First-principles data

Compound & Symmetry & Case & Functional & Remark & Highest phonon wavenumber at q = 0 (without LO–TO splitting) [1/cm] & lab value \\
\hline
C15 W$_{2}$Zr & - & - & DFT (r2SCAN) & without LO-TO splitting & 258 & - \\
wurtzite CdSe & - & shear strain of +1.5% between the [11$\bar{2}$0] and [1$\bar{1}$00] directions & DFT (LDA) & without LO-TO splitting & 193 & - \\
GaAgO$_{2}$ & P3m1, no. 156 & - & DFT-PBE & without LO-TO splitting & 696 & GaAgO2 (3-layer polytype, R-3m): highest zone-centre phonon = 674 cm⁻¹ (powder, Raman) \\
NbC$_{2}$ & P6/mmm, no. 191 & in the NbB$_{2}$ lattice & PET-OMAD-S (machine-learned potential) & without LO-TO splitting & 486 & - \\
ordered Sc$_{0.5}$Ga$_{0.5}$N & P3m1, no. 156 & - & DFT-PBEsol & without LO-TO splitting & 618 & - \\
SnMgN$_{2}$ & R3m, no. 160 & (11$\bar{2}$0) biaxial strain, ε = +1% & DFT (LDA) & without LO-TO splitting & 659 & - \\
ZnCa$_{2}$O$_{2}$Cl$_{2}$ & I4/mmm, no. 139 & under 10 GPa & DFT-PBEsol & without LO-TO splitting & 686 & - \\
HgCdSnSe$_{3}$ & P3m1, no. 156 & - & DFT-PBEsol & without LO-TO splitting & 179 & - \\